Task: estimate the DFT-HSE06 result for Te substituting for Se in MgCdSSe (space group Pmc21) (1 in 8).
Answer: calculated widest band gap in the vicinity of the Fermi level 2.685 eV and calculated electronic gap between occupied and empty levels 2.685 eV

Task: estimate the DFT-PBEsol result for a V_Ti^0 center in Ti2ZrHf5N4 (space group P1) (supercell size: 36 atoms, reference: pure elements).
Answer: defect formation energy 4.0 eV

Task: estimate the DFT-PBEsol result for a Co_Pd center in 1T-PdTe2 (sublattice concentration 1/9).
Answer: N(E) within ~0.4 eV of EF 0.476 states/eV per atom

Q: What does DFT-r2SCAN give for the (10-10) surface of CoSn8 (space group P-62m) (6.9 Å film)?
A: The surface energy per unit area is 0.3 J/m^2.

Task: estimate the DFT-r2SCAN result for AlZr3N (space group Cmcm).
Answer: unit-cell edge length a 3.371 Å, b 11.54 Å and unit-cell parameter c 8.991 Å
In the lab, it shows a = 3.369, b = 11.498, c = 8.982 Å (single crystal, single-crystal X-ray diffraction, on the paper's own axes).

Q: What does MS0 give for GaPtSi (space group P4/nmm)?
A: The N(E) within ~0.4 eV of EF is 0.307 states/eV per atom.

Q: What does DD-PBE0 give for LiRbTeCl6 (space group P312)?
A: The calculated widest band gap in the vicinity of the Fermi level is 5.341 eV and the calculated electronic gap between occupied and empty levels is 5.341 eV.

Q: What does DFT-r2SCAN give for TaNb5Cd4 (space group Cmmm)?
A: The mean atomic volume is 19 Å^3/atom.

Q: What does HISS give for In5AsSb4 (space group Imm2)?
A: The calculated bandgap is 0.4 eV.

Q: What does DFT-r2SCAN give for Ru4Hf3Ge (space group Pmmm)?
A: The N(E) within ~0.4 eV of EF is 0.231 states/eV per atom.

Q: What does DFT-PBEsol give for Hg substituting for Au (next to 2 In, 4 Mg and 3 Y) in Mg2Y3Au3In (space group Cm) (1 in 9)?
A: The energy of substitution is 0.7 eV.

Q: What does HISS give for a (100)-oriented surface of Zn3Cd2S4Se (space group Imm2) (7.9 Å thick film)?
A: The IP is 6.9 eV.